DFT results

1. W7Mo (space group P-4m2): EAM (force field) atomic volume 16.6 Å3/atom
2. LaAl2GaO6 (space group R3): r²SCAN atomic volume 10.4 Å3/atom
3. tetragonal CdPbSe₂ (space group No. 123): PET-OMAD-S (machine-learned potential) atomic volume 25.5 Å3/atom
4. monoclinic SnSi₇ (space group No. 8): GFN1-xTB (tight binding) atomic volume 23.0 Å3/atom
5. corundum-type Ti₂O₃: MACE-MPA-0 (machine-learned potential) atomic volume 10.6 Å3/atom; vs lab value: volume = 10.44 Å³/atom (diffraction)
6. orthorhombic AlIn₂Ga₃Sb₆ (space group No. 21): SevenNet-0 (machine-learned potential) atomic volume 25.7 Å3/atom
7. SiGeO4 (space group P63mc): SevenNet-0 (machine-learned potential) atomic volume 19.1 Å3/atom
8. VSnSe4 (space group C2/m): PBE+D3(BJ) atomic volume 22.3 Å3/atom